Calculated properties

According to RPBE, Pb₃ZrTi₂O₉ (P-3m1) (remark: doubtful: it includes the strain energy of another functional's geometry) has a heat of formation of -2.16 eV atom⁻¹.
At the PBE level, SrCaCo4As4 (C2/m) shows a heat of formation of -0.55 eV atom⁻¹.
At the rev-vdW-DF2 level, 4H-SiC (P63mc) (started as P63mc) shows a heat of formation of -0.26 eV atom⁻¹. When it is measured, the formation enthalpy is -66.6 kJ/mol, or -0.345 eV/atom (4H).
At the MACE-MPA-0 (machine-learned potential) level, Ba₂Sc₄ZrTiO₁₂ (Pm) shows a heat of formation of -3.30 eV atom⁻¹.
According to RPBE, Hf2Ta3MoC6 (Cm) (remark: doubtful: it includes the strain energy of another functional's geometry) has a heat of formation of -0.64 eV atom⁻¹.
At the PBE level, PbSnSeTe (R3m) shows a heat of formation of -0.42 eV atom⁻¹.
According to PBE, Ba₂TiTaO₆ (P4/mmm) has a heat of formation of -3.05 eV atom⁻¹.
At the r2SCAN level, Ta₂CSi (R-3m) shows a heat of formation of -0.38 eV atom⁻¹.
According to PBE+D3(BJ), WMo₃S₇Se (P3m1) has a heat of formation of -0.95 eV atom⁻¹.
At the PET-MAD-S 1.6 (machine-learned potential) level, MoSiC₂ (P3m1) (12% unlike-species pairs, P3m1 ordering) shows a heat of formation of 0.08 eV atom⁻¹.
At the PBE+U level, Eu₂IrAl₃ (P6₃/mmc) shows a heat of formation of -0.52 eV atom⁻¹.
According to PBEsol, ZrNbSi₂ (Pm) has a heat of formation of -0.82 eV atom⁻¹.
At the PBEsol level, fluorite-type nickel disilicide shows a heat of formation of -0.45 eV atom⁻¹. In the lab, it shows a formation enthalpy of -87.7 kJ/mol (thermochemical value of Oelsen and Samson-Himmelstjerna).
According to WC, Ti₃Co₃GeSi₂ (P-62m) (remark: doubtful: it includes the strain energy of another functional's geometry) has a heat of formation of -0.75 eV atom⁻¹.
According to r2SCAN+rVV10, AlBP₂ (P-3m1) has a heat of formation of 0.11 eV atom⁻¹.
At the PBEsol level, Ba₂HgCoO₄ (P4/mmm) shows a heat of formation of -1.71 eV atom⁻¹.
According to MACE-MPA-0 (machine-learned potential), BaSrZr₂O₆ (Cmmm) has a heat of formation of -3.37 eV atom⁻¹.
According to BLYP, HfSiC₂ (R3m) has a heat of formation of -0.18 eV atom⁻¹.
At the LDA level, CdGe₂Br₆ (P-3m1) (remark: doubtful: it includes the strain energy of another functional's geometry) shows a heat of formation of -0.91 eV atom⁻¹.
According to PET-OMat-S (machine-learned potential), PdCuCoSn (P3m1) has a heat of formation of 0.16 eV atom⁻¹.
According to r2SCAN, Hf₂ZrNbSi₄ (Pmm2) has a heat of formation of -0.46 eV atom⁻¹.
According to PET-OMat-S+D3(BJ) (machine-learned potential), InB₇N₈ (Cmm2) has a heat of formation of -0.81 eV atom⁻¹.
According to revTPSS, PbAu₂Se₄ (I4₁/a) (remark: doubtful: it includes the strain energy of another functional's geometry) has a heat of formation of -0.14 eV atom⁻¹.
At the PBE level, HfN (P63/mmc) (started as NiAs type) shows a heat of formation of -1.37 eV atom⁻¹. As measured, HfN (Fm-3m) has a formation enthalpy of -1.938 eV/atom (298 K).
According to r2SCAN, YLuO₃ (P3m1) has a heat of formation of -3.85 eV atom⁻¹.
According to LAK, stannite copper zinc tin sulphide (remark: doubtful: it includes the strain energy of another functional's geometry) has a heat of formation of -0.66 eV atom⁻¹. In experiments on Cu2ZnSnS4 (I-4), the formation enthalpy is -468 kJ/mol, or -0.606 eV per atom (at 298 K, by reaction calorimetry from simple sulphides).
At the LDA level, Ni4P3S5 (R3) (remark: doubtful: it includes the strain energy of another functional's geometry) shows a heat of formation of -0.52 eV atom⁻¹.
According to r2SCAN, NiNbO₄ (P2/c) has a heat of formation of -2.07 eV atom⁻¹.
At the r2SCAN+SOC level, rhombohedral tetraboron carbide (R-3m) shows a heat of formation of -0.07 eV atom⁻¹. Measurements on B4C (R-3m) find a formation enthalpy of -71.58 kJ/mol (298 K).
According to LDA, W₃MoSe₃Te₅ (Pm) (remark: doubtful: it includes the strain energy of another functional's geometry) has a heat of formation of -0.30 eV atom⁻¹.
According to PBE, InAuO (Cmme) has a heat of formation of -0.30 eV atom⁻¹.
According to r2SCAN+D3(BJ), BiInSTe₂ (R3m) has a heat of formation of -0.39 eV atom⁻¹.